Within LDA, InScYN3 in P3m1 is found to have a shear modulus (Hill average) of 112.0 GPa, a Young's modulus (Hill average) of 282.6 GPa, an elastic constant C11 of 374.5 GPa, an elastic constant C12 of 120.5 GPa and an elastic constant C13 of 108.2 GPa.

Within PBE+D3(BJ), Ba2PCl in R-3m is found to have a calculated smallest direct gap of 1.126 eV.

Within GGA-PBE, Sn3ZrC4 in Pm (at 3 gigapascals) is found to have a density of states within about 0.2 eV of the Fermi level of 0.290 states/eV per atom.

TiZrO4 in R-3m (on the lattice of HfZrO4) was studied in LDA+U, where its calculated band gap equals 1.83 eV. Experimentally, unstrained TiZrO4 (alloy, Pbcn) has a band gap of 3.65 eV (diffuse reflectance at room temperature).

AlNb4N5 in C2/m was studied in r²SCAN, where its volume equals 10.3 Å³ per atom.

SnTi2Ba3O9 in Cmm2 (+2.4% [010] uniaxial strain, lateral dimensions fixed) was studied in SevenNet-l3i5 (machine-learned potential), where its energy relative to the unstrained cell equals 6.653 meV/atom and its uniaxial stress, positive in tension equals 6.274 GPa.

WMoN2 in R3 (+2.4% biaxial strain in the (11-20) plane) was studied in GGA-PBEsol, where its lattice constant c equals 17.48 Å, its density equals 12.58 g/cm³, its mean distance to the nearest neighbour equals 2.181 Å, its shortest distance from W to its first shell of neighbours equals 2.171 Å, its longest distance from W to its first shell of neighbours equals 2.198 Å and its strain normal to the (11-20) plane equals -1.719 %.

Within PBE+D3(BJ), GaB5N3Sb3 in C2 is found to have a lattice constant a of 8.862 Å, a lattice constant b of 5.068 Å, a lattice constant c of 9.898 Å, a density of 4.029 g/cm³, a mean distance to the nearest neighbour of 1.701 Å and a β of the conventional cell of 100.1 °.

Within r²SCAN, NiSbS2Te2 in P-6m2 is found to have a density of states within about 0.2 eV of the Fermi level of 0.466 states/eV per atom.

Within HSE06@PBE, NbAgS3 in R3c (+1.2% [1-100] uniaxial strain) is found to have a calculated smallest direct gap of 1.027 eV.

Within GGA-PBE, GeSiCSn in Cm is found to have a shortest distance from Si to its first shell of neighbours of 1.817 Å and a longest distance from Si to its first shell of neighbours of 1.869 Å.

Zr2CN in C2/m (-2.4% [010] uniaxial strain) was studied in MACE-MPA-0 (machine-learned potential), where its volume equals 12.5 Å³ per atom.

MoCoSi in Amm2 (+1.5% uniaxial strain along [001]) was studied in GGA-PBEsol, where its volume equals 12.1 Å³ per atom.

Ge3Si in P3m1 (-1.2% [1-100] uniaxial strain) was studied in GFN1-xTB (tight binding) (remark: doubtful: the gap is so narrow that the bands may be crossed or inverted), where its calculated smallest direct gap equals 0.470 eV.

La2FeAlO6 in P4/mmm was studied in GGA-PBE, where its lattice constant a equals 3.818 Å, its lattice constant c equals 7.712 Å, its density equals 6.746 g/cm³, its mean distance to the nearest neighbour equals 2.063 Å, its shortest distance from Al to its first shell of neighbours equals 1.895 Å and its longest distance from Al to its first shell of neighbours equals 1.909 Å.

t-zirconium dioxide (+3% [110] uniaxial strain, lateral dimensions fixed) was studied in GGA-PBEsol, where its static permittivity equals 113.5. As measured, unstrained ZrO2 (tetragonal, P42/nmc) has a static permittivity of 26 (ceramic, 298 K, at 100 kHz).

A 2D sheet of PtSSe was studied in PBE+rVV10L, where its calculated smallest direct gap equals 1.645 eV.

cubic strontium hafnate was studied in PBE0@PBE, where its calculated smallest direct gap equals 6.570 eV. In the lab, SrHfO3 (Pnma) shows a band gap of 6.1 eV (film, spectroscopic ellipsometry).

Within revTPSS, La4Sb3 in I-43d (-2.4% [111] uniaxial strain) is found to have a calculated band gap of 0.00 eV. In the lab, unstrained La4Sb3 (anti-Th3P4 type, I-43d) shows a band gap of 0 eV (a metal, no gap).

Within BLYP, Ta2LiNaS6 in R32 (remark: doubtful: the gap is so narrow that the bands may be crossed or inverted) is found to have a calculated smallest direct gap of 0.180 eV.

WSSe in P-6m2 was studied in r²SCAN+D3(BJ), where its volume equals 19.2 Å³ per atom.

α-quartz silicon dioxide in P3121 (-1% [0001] uniaxial strain) was studied in GGA-PBEsol, where its volume equals 12.8 Å³ per atom. Experimentally, unstrained SiO2 (P3221) has a volume of 12.55 Å³/atom (diffraction).

AgAuBi2 in Immm (on the lattice of AgInBi2) was studied in GGA-PBE, where its calculated band gap equals 0.00 eV.

Within GGA-PBEsol, MnZnTe2 in P-4m2 (-0.75% biaxial strain in the (001) plane) is found to have a strain normal to the (001) plane of 0.923 %.

Within PBE+U, Cu3Gd3Sr4 in P63mc is found to have an energy of formation of 0.03 eV per atom.

ZnSiN2 in R3m (at 5 GPa) was studied in r²SCAN, where its mean electron mass equals 0.27 electron masses.

Within PBE0@PBE, MgPbO3 in R3c is found to have a calculated band gap of 2.42 eV.

Within MACE-MPA-0 (machine-learned potential), ZrHfGeSiS8 in I-4 is found to have a volume of 19.0 Å³ per atom.

Hg5Se2Te3 in I-4m2 was studied in GGA-PBEsol, where its density equals 7.927 g/cm³, its mean distance to the nearest neighbour equals 2.738 Å, its lattice constant a equals 4.529 Å, its lattice constant c equals 31.53 Å and its mean distance from the Hg site to its 4 nearest neighbours equals 2.760 Å.

Within r²SCAN, In2PSb in P3m1 (P3m1 order with 38% unlike pairs) is found to have a volume of 30.3 Å³ per atom.

Within PET-OMat-S (machine-learned potential), Au4Al5Ga3 in P-42m is found to have a volume of 19.0 Å³ per atom.

Cd4HgS5 in I-4 was studied in GGA-PBEsol, where its mean electron mass equals 0.08 electron masses.